Simulation summary

r²SCAN+U predicts that a native oxygen interstitial (O_{i}) in Co3CaAs8O16 (P2/m) has a binding energy of one added O atom of 1.13 eV, a volume that one added O atom takes up of 2.0 Å³, a change of the cell's net moment with one O atom added of 0.00 μB and a size of the change of volume on adding one O atom of 2.0 Å³. r2SCAN gives InTlCl2 (100) (P2_13) a surface energy of 0.13 J/m2. r²SCAN+rVV10 predicts that AcTe3 (001) (P2_1/m) has a work function of 5.62 eV. HSE06 predicts that SnZr2O5 (P2_1/c) has a calculated least direct gap of 3.37 eV and a density of 5.95 g/cm³. r2SCAN predicts that PtNiGeSi (Pmn2_1) has an energy of formation of -0.47 eV/atom. r2SCAN predicts that InTi36MgSi16N18 (Amm2) has a bulk modulus of 187 GPa. r²SCAN+rVV10 gives AgBaTeF (P4/nmm) a bulk modulus of 49 GPa. HSE06 predicts that V5AuNa18Cl36 (P2/m) (remark: the magnetic order is undecided) has a net moment of 0.17 μB/atom. PET-MAD, on structures that it relaxed and DFT didn't predicts that MnLa2BaO5 (102) (I4/mcm) (remark: on (102), next to Mn) has an energy of H2's fragments side by side by a learned potential, which relaxed the structures of -0.61 eV. r2SCAN predicts that Ga2In3RbO8 (R-3m) has an energy of formation of -1.88 eV/atom. G₀W₀@r²SCAN predicts that SrSiN2 (P2_1/c) has a calculated band gap by G0W0 of 4.58 eV. When it is measured, the optical gap is 4.2 eV (roughly, at an unstated temperature). r²SCAN+U+rVV10 gives CaNi3O6 (P63/m) a shear modulus of 60 GPa and a Young's modulus of 155 GPa. r²SCAN (on a learned potential's structures, which DFT didn't relax again where its forces were small, with any size correction from that potential's own relaxations) predicts that ZnMg2N2 (I4/mmm) (ion: He, by: interstitial, directions: 1) has a migration barrier for interstitial He along the easiest path of 0.69 eV. r2SCAN gives Ca2NiOs3 (P63/mmc) a density of 11.42 g/cm³, a cohesive energy of 5.48 eV/atom and a states at Fermi level of 0.772 per eV per atom. r2SCAN predicts that Os4ZnAl6Si (P21) has an electronic permittivity by r2SCAN of 18.78. r2SCAN gives Pt3W (112) (I4/mmm) a work function of 5.37 eV. r2SCAN predicts that ZnCd2CaS4 (Pc) has a density of 3.80 g/cm³, an energy above competing phases of 95 meV/atom and a cohesive energy of 3.35 eV/atom. r²SCAN+rVV10 predicts that PbSrTe2 (R-3m) has a density of 6.37 g/cm³ and a cohesive energy of 3.75 eV/atom. r²SCAN+rVV10 gives W2NiLa6O13Cl5 (P-1) a density of 6.63 g/cm³, an energy above competing phases of 71 meV/atom and a cohesive energy of 6.46 eV/atom. r2SCAN gives La2O3 (P-4m2) a volume of 18.7 Å³/atom. When La2O3 (Ia-3) is measured, the volume is 18.62 Å³/atom (diffraction). r2SCAN gives CsGaTiO4 (Pna21) a volume of 18.8 Å³/atom. r2SCAN predicts that ScMgLiTeO6 (P1) has an energy of the cheapest swap of two unlike atoms of 0.10 eV. r2SCAN predicts that Mg19Ba5Ge12 (P-62m) has a density of 3.96 g/cm³, an energy above competing phases of -12 meV/atom, a cohesive energy of 2.96 eV/atom and a states at Fermi level of 0.04 per eV per atom. r2SCAN predicts that a hydrogen interstitial defect (H_{i}) in Zn14Cu3Zr3 (Im-3) has a binding energy of one added H atom of -0.11 eV, a volume that one added H atom takes up of 1.9 Å³ and a change of the cell's net moment with one H atom added of 0.00 μB.